r2SCAN+rVV10 gives Th₂IBrCl₆ [C2] a volume of 31.4 Å³ per atom.
r2SCAN+rVV10 predicts that CrBr₂ [C2/m] has a volume of 26.4 Å³ per atom.
PBE gives Na3SbS4 [I-42m] a volume of 29.5 Å³ per atom. As measured, Na3SbS4 (P-421c) has a volume of 23.39 Å³/atom (diffraction).
r²SCAN predicts that GaAlO₃ [R32] has a volume of 9.1 Å³ per atom.